First-principles data

Formula & Symmetry & System & experiment & Method & Remark & Result \\
\hline
ScAl2P3 & P-6m2 & (11-20) surface, 7.3 Å film & - & PBE & - & electronic density of states near the Fermi level (within about 0.2 eV) 0.265 states/eV per atom \\
FeB-type HfSi & - & (010) facet, 7.5-Å-thick slab & - & PBEsol & - & electronic density of states near the Fermi level (within about 0.2 eV) 0.464 states/eV per atom \\
3R-CaSi$_{2}$ & No. 166 & (11$\bar{2}$0) facet, 7.6-Å-thick slab & - & WC & - & electronic density of states near the Fermi level (within about 0.2 eV) 0.597 states/eV per atom \\
Zr$_{2}$CN & No. 166 & (10$\bar{1}$0) facet, 4.7-Å-thick slab & - & PBE & - & electronic density of states near the Fermi level (within about 0.2 eV) 0.566 states/eV per atom \\
Ta$_{2}$MoCo & No. 225 & (110) facet, 8.9-Å-thick slab & - & LDA & - & electronic density of states near the Fermi level (within about 0.2 eV) 0.935 states/eV per atom; spin polarization near the Fermi level 8.13 %; maximum local spin moment 0.622 Bohr magnetons \\
MoRu & No. 221 & (110) facet, 8.8-Å-thick slab & - & r²SCAN+D3(BJ)-ATM & doubtful: the cells may differ in a second way, such as a distortion that only some of them made, so their differences needn't come from the stated change & electronic density of states near the Fermi level (within about 0.2 eV) 1.086 states/eV per atom \\
lautite (CuAsS) & No. 62 & (001) facet, 10.7-Å-thick slab & - & LDA & - & electronic density of states near the Fermi level (within about 0.2 eV) 0.428 states/eV per atom \\
Li3Ag2 & P4/mmm & - & - & PBEsol & - & electronic density of states near the Fermi level (within about 0.2 eV) 0.321 states/eV per atom \\
NbReSi & P-62m & (10-10) surface, 17.9 Å film & - & PBEsol & - & electronic density of states near the Fermi level (within about 0.2 eV) 0.570 states/eV per atom \\
NbW & No. 65 & (010) facet, 9.1-Å-thick slab & - & BLYP & - & electronic density of states near the Fermi level (within about 0.2 eV) 0.909 states/eV per atom \\
LaGaSb$_{2}$ & No. 20 & - & - & PBEsol & doubtful & electronic density of states near the Fermi level (within about 0.2 eV) 0.229 states/eV per atom \\
hcp Ni & P63/mmc & (0001) surface, 12.1 Å film & - & WC & - & electronic density of states near the Fermi level (within about 0.2 eV) 1.984 states/eV per atom; spin polarization near the Fermi level -82.60 %; maximum local spin moment 0.695 Bohr magnetons \\
Co & No. 225 & (111) facet, 8.0-Å-thick slab & - & PBEsol & - & electronic density of states near the Fermi level (within about 0.2 eV) 0.781 states/eV per atom; spin polarization near the Fermi level -61.58 %; maximum local spin moment 1.698 Bohr magnetons \\
Lu$_{2}$InAl$_{2}$As & No. 38 & (010) facet, 4.2-Å-thick slab & - & PBE+D3 & - & electronic density of states near the Fermi level (within about 0.2 eV) 0.633 states/eV per atom \\
rock-salt InN & No. 225 & (001) facet, 7.0-Å-thick slab & - & PBEsol & - & electronic density of states near the Fermi level (within about 0.2 eV) 0.175 states/eV per atom \\
Ti$_{2}$CN & No. 166 & (11$\bar{2}$0) facet, 9.1-Å-thick slab & - & PBE & - & electronic density of states near the Fermi level (within about 0.2 eV) 0.456 states/eV per atom \\
W & No. 229 & (111) facet, 14.6-Å-thick slab & - & WC & - & electronic density of states near the Fermi level (within about 0.2 eV) 0.434 states/eV per atom \\
beta-Hg & - & - & - & PBE & - & electronic density of states near the Fermi level (within about 0.2 eV) 0.259 states/eV per atom; average band velocity magnitude at E$_{F}$ 11.83 10⁵ m/s \\
beta-FeB & - & - & ordered moment = 1.1 μB (for Fe, 4 K, magnetisation) & PBE & - & electronic density of states near the Fermi level (within about 0.2 eV) 0.784 states/eV per atom; spin polarization near the Fermi level -75.08 %; maximum local spin moment 1.197 Bohr magnetons \\
rutile WO2 & P42/mnm & (100) surface, 7.5 Å film & - & PBEsol & - & electronic density of states near the Fermi level (within about 0.2 eV) 0.370 states/eV per atom \\
WMo$_{3}$N$_{4}$ & No. 187 & (11$\bar{2}$0) facet, 4.3-Å-thick slab & - & PBEsol & - & electronic density of states near the Fermi level (within about 0.2 eV) 0.480 states/eV per atom \\
Si5C & - & (11-20) film, about 7 Å thick ({110} on the underlying cubic axes), with Sn for the outermost Si & - & PBE & - & electronic density of states near the Fermi level (within about 0.2 eV) 0.223 states/eV per atom \\
TiMo & No. 65 & (010) facet, 9.2-Å-thick slab & - & revPBE & - & electronic density of states near the Fermi level (within about 0.2 eV) 1.256 states/eV per atom \\
TiSi & No. 65 & (010) facet, 16.7-Å-thick slab & - & PBE & - & electronic density of states near the Fermi level (within about 0.2 eV) 0.672 states/eV per atom \\
NiAs2 & Fm-3m & (111) surface, 10.2 Å film & - & LDA & - & electronic density of states near the Fermi level (within about 0.2 eV) 0.440 states/eV per atom \\
IrPd & No. 166 & (11$\bar{2}$0) facet, 9.5-Å-thick slab & - & LDA & - & electronic density of states near the Fermi level (within about 0.2 eV) 1.621 states/eV per atom \\
rutile-type IrO$_{2}$ & - & (100) facet, 4.5-Å-thick slab & - & r²SCAN+rVV10 & - & electronic density of states near the Fermi level (within about 0.2 eV) 0.829 states/eV per atom \\
Ga$_{2}$Cu & No. 225 & (110) facet, 4.1-Å-thick slab & - & PBEsol & - & electronic density of states near the Fermi level (within about 0.2 eV) 0.393 states/eV per atom \\
CoSi2 & - & (110) film, about 10 Å thick, with Ni for the outermost Co & - & PBEsol & - & electronic density of states near the Fermi level (within about 0.2 eV) 0.464 states/eV per atom; spin polarization near the Fermi level -12.32 % \\
Ag2PdSn & Pmmn & (100) surface, 9.4 Å film & - & PBEsol & - & electronic density of states near the Fermi level (within about 0.2 eV) 0.379 states/eV per atom \\
L12-ordered CuAu$_{3}$ & - & - & - & PBE+D3 & doubtful & electronic density of states near the Fermi level (within about 0.2 eV) 0.241 states/eV per atom \\
MnPdTe$_{2}$ & No. 164 & (11$\bar{2}$0) facet, 4.1-Å-thick slab & - & PW91 & - & electronic density of states near the Fermi level (within about 0.2 eV) 0.655 states/eV per atom; spin polarization near the Fermi level 64.61 %; maximum local spin moment 3.770 Bohr magnetons \\